Computed values

1. kamiokite (Fe2Mo3O8): r2SCAN+U volume per atom 11.3 Å³ per atom; vs experiment: volume = 11.20 Å³/atom (diffraction)
2. orthorhombic magnesium selenite (MgSeO3) [Pnma, No. 62]: r²SCAN volume per atom 11.3 Å³ per atom
3. cubic Na3SbTe3 [P213, No. 198]: r2SCAN+rVV10 volume per atom 30.9 Å³ per atom
4. rhombohedral Sc14Zr21N28S [R-3, No. 148], non-spin-polarized: r²SCAN volume per atom 13.1 Å³ per atom
5. rhombohedral VSeS [R3m, No. 160]: r2SCAN+rVV10 volume per atom 18.9 Å³ per atom
6. trigonal Hf2TiN3 [P-3m1, No. 164]: r²SCAN volume per atom 10.9 Å³ per atom
7. chalcopyrite AGSe [I-42d, No. 122]: r2SCAN+rVV10 volume per atom 24.5 Å³ per atom; vs experiment: volume = 24.42 Å³/atom (diffraction)
8. Pd2MnSn [Fm-3m]: r²SCAN volume per atom 16.3 Å³ per atom; vs experiment: volume = 16.25 Å³/atom (diffraction)
9. Ho4Au16H [P4/m], no spin: r²SCAN volume per atom 18.1 Å³ per atom
10. Co3Al2B2 [Cmmm], no spin: r²SCAN volume per atom 9.6 Å³ per atom
11. Gd8Lu7GaO24 [P-1]: r²SCAN volume per atom 13.4 Å³ per atom
12. KIO4 [I41/a]: HSE volume per atom 17.9 Å³ per atom; vs experiment: volume = 17.49 Å³/atom (diffraction)
13. Zr3Cu4Ge6 [I4/mmm]: revTPSS volume per atom 15.7 Å³ per atom
14. tetragonal MgBeSn2P4 [I-4, No. 82]: r²SCAN volume per atom 22.3 Å³ per atom
15. MoCr2C [Cmcm]: r²SCAN volume per atom 10.5 Å³ per atom
16. CsSn4O8 [I4/m]: r²SCAN volume per atom 14.7 Å³ per atom
17. triclinic Sc4Hf3O12 [P-1, No. 2]: r²SCAN volume per atom 11.6 Å³ per atom
18. monoclinic BaCaSb4 [Pm, No. 6]: r2SCAN+rVV10 volume per atom 32.2 Å³ per atom
19. beta-potassium chromate: r2SCAN+rVV10 volume per atom 16.0 Å³ per atom; vs experiment: volume = 16.84 Å³/atom (diffraction)
20. tetragonal YNbGe [P4/nmm, No. 129]: r²SCAN volume per atom 21.2 Å³ per atom
21. In6WO12 [R-3]: HSEsol volume per atom 12.0 Å³ per atom; vs experiment: volume = 12.19 Å³/atom (diffraction)
22. orthorhombic Cs2Hg3Se4 [Ibam, No. 72]: r2SCAN+rVV10 volume per atom 32.1 Å³ per atom
23. tetragonal Ba3Ta4NbO15 [P4/mbm, No. 127]: r²SCAN volume per atom 13.8 Å³ per atom
24. orthorhombic Tm5Rh2In4 [Pbam, No. 55]: r²SCAN volume per atom 22.9 Å³ per atom
25. tetragonal CaCu2O2 [I41/amd, No. 141]: r2SCAN+U+rVV10 volume per atom 12.7 Å³ per atom
26. triclinic Ti4GeSi7 [P-1, No. 2]: r2SCAN+rVV10 volume per atom 14.3 Å³ per atom
27. hexagonal Pt2Zn3Sn2 [P63/mmc, No. 194]: r²SCAN volume per atom 18.2 Å³ per atom
28. monoclinic Sn5Se4 [P21/c, No. 14]: r2SCAN+rVV10 volume per atom 28.8 Å³ per atom
29. orthorhombic Ba7SrZn16O24 [Fmmm, No. 69]: r2SCANh volume per atom 13.1 Å³ per atom
30. cubic NaBa4Sb3O12 [Im-3m, No. 229]: r²SCAN volume per atom 14.3 Å³ per atom; vs experiment: volume = 14.18 Å³/atom (298 K, diffraction)
31. monoclinic NaCaRuGe2 [C2/m, No. 12]: r²SCAN volume per atom 21.1 Å³ per atom
32. CaScSb [I4/mmm]: r2SCAN+rVV10 volume per atom 27.3 Å³ per atom